Crystal  Symmetry  lab value  Functional  Average volume per atom [Å³ per atom]
tetragonal TiAu2  I4/mmm, tetragonal  volume = 16.74 Å³/atom (diffraction)  optPBE-vdW  17.4